Computed values

Compound & Symmetry & System & Method & Calculated minimum direct band gap [eV] & measured \\
\hline
YNbO4 & P2/c & (001) surface, 5.3 Å film & PBE0@PBE & 6.792 & bulk YNbO4 (C2/c): band gap 4.1 eV \\
(11-20) hexagonal cadmium telluride surface & - & 11.7 Å thin film & GGA-PBE & 1.403 & CdTe (P63mc): band gap 1.47 eV (film, UV-Vis absorption) \\
(010) monoclinic ordered GaP0.8As0.2 surface & Cm, No. 8 & 5.8 Å thin film & HSE06@PBE & 1.502 & GaP0.8As0.2 (alloy, F-43m): smallest direct gap 2.44 eV (polycrystal, 1e+17 carriers per cm³, 300 K, electroreflectance) \\
(110) zinc-blende Si0.5Ge0.5 surface & F-43m, No. 216 & slab thickness 15.7 Å, H-passivated & HSE06@PBE & 1.454 & - \\